We ran HSE06 on Ba3CrO6 in Cmc21 and found that its calculated bandgap is 1.9 eV.

We ran HSE06 on Ca2PF in R-3m, no. 166 and found that its calculated bandgap is 2.0 eV.

When LiNiSbO4 in P4122, no. 91 is calculated with HSE06, the calculated bandgap is 4.0 eV.

When ScNiC2 in P4/nmm, no. 129 is calculated with r2SCAN, the calculated bandgap is 0.0 eV.

When SrSeO3 in P21/m is calculated with HSE06, the calculated bandgap is 5.2 eV.

When PbMg24Ni7O32 in Pm-3m, no. 221 is calculated with r²SCAN+U, the calculated bandgap is 1.7 eV.

We ran HSE06 on Ga7Te10 in R32, no. 155 and found that its calculated bandgap is 1.6 eV.

We ran r²SCAN+rVV10 on NaYbS2 in R-3m and found that its calculated bandgap is 0.0 eV. As measured, it has a band gap of 2.7 eV (optical absorption).

We ran r2SCAN on Rb2NaAu2 in C2/c, no. 15 and found that its calculated bandgap is 0.0 eV.

We ran r²SCAN+U on BaV4O9 in P2/c, no. 13 and found that its calculated bandgap is 1.1 eV.

When Ba3SrO4 in Pm-3m, no. 221 is calculated with r²SCAN0, the calculated bandgap is 4.4 eV.

We ran r2SCAN on YNi2Ge2 in I4/mmm and found that its calculated bandgap is 0.0 eV.

When BiScO4 in I41md, no. 109 is calculated with HSE06, the calculated bandgap is 1.5 eV.

We ran DD-r²SCANH with spin-orbit coupling on Cu2GaBS4 in I-4, no. 82 and found that its calculated bandgap is 3.1 eV.

We ran r²SCAN+rVV10 on MgHgF4 in P21/c, no. 14 and found that its calculated bandgap is 2.9 eV.

When farringtonite magnesium orthophosphate is calculated with an optimally tuned hybrid, the calculated bandgap is 9.4 eV.

When copper aluminium ditelluride in I-42d, no. 122 is calculated with r²SCANh, the calculated bandgap is 2.3 eV. Measurements on it find a band gap of 2.06 eV.

We ran r²SCANh on La7ScInAl7O24 in Cm (no spin) and found that its calculated bandgap is 4.8 eV.

We ran optB86b-vdW on aluminium monotelluride in P63/mmc, no. 194 and found that its calculated bandgap is 0.9 eV.

We ran HSE06 on CdSb2O4 in P42/mbc, no. 135 and found that its calculated bandgap is 3.7 eV.

We ran r2SCAN on CaZn7O8 in P3m1, no. 156 and found that its calculated bandgap is 1.6 eV.

When Co2NbGa in Fm-3m is calculated with r²SCAN+rVV10, the calculated bandgap is 0.0 eV.

When LiSrBS3 in Pnma, no. 62 is calculated with r²SCAN+rVV10, the calculated bandgap is 2.7 eV.

We ran r²SCANh on La8Ag7AuO16 in P-1, no. 2 and found that its calculated bandgap is 4.0 eV.